We ran GGA-PBEsol on BaOsAsO₆ [P312] (remark: not the ground state; doubtful: two programs disagree under PBEsol) and found that its net magnetic moment is 0.16 μB/atom. We ran GAM on In3Al2P2Sb3 [R3m] (+3% biaxial strain in the (0001) plane) (remark: without LO-TO splitting) and found that its highest zone-center phonon frequency is 405 cm-1. We ran GGA-PBEsol on MgB₂SeS₃ [Cm] (remark: without LO-TO splitting) and found that its highest zone-center phonon frequency is 776 cm-1. When NbWSe₄ [P2/m] is calculated with rVV10, the lowest optical phonon at the zone centre (negative if imaginary) is -35.68 cm⁻¹. We ran r²SCAN on In2CuGa3O6 [C2/m] (+3% biaxial strain in the (001) plane, other dimensions held) and found that its mean distance to the nearest neighbour is 2.031 Å, its shortest distance from O to its first shell of neighbours is 1.972 Å and its longest distance from O to its first shell of neighbours is 2.255 Å. We ran GGA-PBEsol on wurtzite gallium nitride (under biaxial strain of +3% in the (101̄0) plane) and found that its lowest optical phonon at the zone centre (negative if imaginary) is 135.4 cm⁻¹, its mean electronic relative permittivity is 6.226 and its long-wavelength refractive index (mean over directions) is 2.495. In the lab, unstrained GaN (P63mc) shows an electronic permittivity of 5.5 and a refractive index of 2.6 (near the band-gap wavelength). When monoclinic tungsten trioxide [P2₁/c] (+2% uniaxial deformation along [010]) is calculated with r2SCAN0+SOC, the volume is 13.4 Å³/atom. In experiments on unstrained WO3 (P21/c), the volume is 13.24 Å³/atom (diffraction). When HfTa₂V₃C₃ [P3m1] is calculated with GGA-PBEsol, the formation energy is -0.52 eV/atom. We ran GGA-PBEsol on EuAuGe [P6̄m2] and found that its net magnetic moment is 2.28 μB/atom. We ran HSE on manganese(II) oxide [Cmc2₁] (under biaxial strain of -3% in the (001) plane) and found that its net magnetic moment is 0.00 μB/atom. We ran HSEsol on CuLuSe₂ [P3m1] and found that its volume is 25.6 Å³/atom. We ran DFT-LDA on YTi₂Al₄ [I4/mmm] and found that its density of states within about 0.2 eV of the Fermi level is 1.067 states/eV per atom. We ran DD-r2SCANH on AuPS2 [Pm] and found that its calculated smallest direct gap is 1.972 eV. When Hf₂TiN₂ [R3̄m] is calculated with rev-vdW-DF2, the volume is 13.0 Å³/atom. We ran GGA-PBEsol on AlBPSb [P3m1] and found that its volume is 19.3 Å³/atom. We ran r2SCAN+D3(BJ) on Sr4SSe3 [P4/mmm] (remark: without LO-TO splitting) and found that its highest zone-center phonon frequency is 229 cm-1. We ran r²SCAN on copper(I) tetrabromoaluminate [I4̄] and found that its lattice constant a is 5.799 Å, its lattice constant c is 10.56 Å, its density is 3.834 g/cm³, its mean distance to the nearest neighbour is 2.344 Å and its mean distance from Cu to its 4 nearest neighbours is 2.454 Å. When InGaAlN3 [Cm] is calculated with r²SCAN, the density is 5.706 g/cm³, the mean distance to the nearest neighbour is 1.941 Å, the lattice constant a is 10.85 Å, the lattice constant b is 3.248 Å, the lattice constant c is 4.630 Å and the β of the conventional cell is 115.3 °. We ran GGA-PBEsol on Sc₂VPd₃ [P2/m] and found that its volume is 16.4 Å³/atom. We ran rVV10 on SnBi₂Se₂Te₂ [R3m] (remark: without LO-TO splitting) and found that its highest zone-center phonon frequency is 155 cm-1. When Zn2SnGeP4 [I-4] is calculated with r²SCAN, the lowest optical phonon at the zone centre (negative if imaginary) is 93.17 cm⁻¹, the mean lattice thermal conductivity at 300 K is 31.91 W/(m K), the lattice thermal conductivity across the c axis at 300 K is 31.92 W/(m K), the lattice thermal conductivity along the c axis at 300 K is 31.89 W/(m K) and the mean lattice thermal conductivity at 300 K with a single isotope of each element is 35.08 W/(m K). When Be₂ZnCd₃Te₆ [P1] is calculated with r²SCAN, the bulk modulus is 47 GPa. We ran GGA-PBEsol on Sc₂RuCo [P4/mmm] and found that its formation energy is -0.44 eV/atom. When CdHg3Zn2Se6 [Cm] is calculated with HSE, the calculated band gap is 0.61 eV.